First-principles data

As measured, Sb2Se3 (Pnma) has a = 11.788, b = 3.979, c = 11.635 Å (300 K, powder XRD, on the paper's own axes). As measured, unstrained Sb2Se3 (orthorhombic, Pnma) has a density of 5.81 g/cm³ (298 K). With PBE+D3(BJ), we obtain for Sb2Se3 (space group Pnma, No. 62) (+1.5% uniaxial deformation along [010]) a lattice constant a of 11.62 Å, a lattice constant b of 4.049 Å, a lattice constant c of 11.25 Å, a density of 6.028 g/cm³, a mean distance to the nearest neighbour of 2.695 Å and a shortest distance from Sb to its first shell of neighbours of 2.640 Å.
With DFT (PBE), we obtain for AlInMnNi (space group P4/mmm) (+1% biaxial strain in the (001) plane) a lattice constant a of 2.955 Å, a lattice constant c of 13.49 Å, a density of 7.204 g/cm³, a mean distance to the nearest neighbour of 2.627 Å, a shortest distance from Mn to its first shell of neighbours of 2.633 Å and a longest distance from Mn to its first shell of neighbours of 3.024 Å.
Calculations on TaNbSi2 (space group R-3m, No. 166) (P = 10 GPa) with DFT (PBEsol) yield a lattice constant a of 3.544 Å, a lattice constant c of 17.34 Å, a density of 8.719 g/cm³, a mean distance to the nearest neighbour of 2.504 Å, a shortest distance from Si to its first shell of neighbours of 2.504 Å and a longest distance from Si to its first shell of neighbours of 2.506 Å.
Calculations on Ta3WVC5 (space group Imm2, No. 44) with DFT (PBEsol) yield a lattice constant a of 3.089 Å, a lattice constant b of 4.372 Å, a lattice constant c of 15.47 Å, a density of 13.32 g/cm³, a mean distance to the nearest neighbour of 2.167 Å and a shortest distance from C to its first shell of neighbours of 2.137 Å.
With DFT (PBE), we obtain for Sr2ZrSnO6 (space group C2/m, No. 12) a lattice constant a of 10.04 Å, a lattice constant b of 5.818 Å, a lattice constant c of 5.835 Å, a density of 5.751 g/cm³, a mean distance to the nearest neighbour of 2.174 Å and a β of the conventional cell of 125.4 °.
With DFT (PBEsol), we obtain for Al8BC5 (space group R-3m, No. 166) (-0.8% uniaxial deformation along [0001]) a lattice constant a of 3.371 Å, a lattice constant c of 50.15 Å, a density of 2.894 g/cm³, a mean distance to the nearest neighbour of 1.980 Å, a shortest distance from C to its first shell of neighbours of 1.915 Å and a longest distance from C to its first shell of neighbours of 2.182 Å.
Calculations on FeNiB2 (space group Amm2, No. 38) (-2.4% uniaxial deformation along [010]) with DFT-LDA yield a lattice constant a of 3.035 Å, a lattice constant b of 2.739 Å, a lattice constant c of 7.224 Å, a density of 7.530 g/cm³, a mean distance to the nearest neighbour of 1.948 Å and a shortest distance from B to its first shell of neighbours of 1.846 Å.
With DFT (PBE), we obtain for Ti2Mo2CN3 (space group P3m1, No. 156) (-1.5% uniaxial deformation along [0001]) a lattice constant a of 2.900 Å, a lattice constant c of 11.00 Å, a density of 7.079 g/cm³, a mean distance to the nearest neighbour of 2.153 Å, a shortest distance from N to its first shell of neighbours of 2.136 Å and a longest distance from N to its first shell of neighbours of 2.203 Å.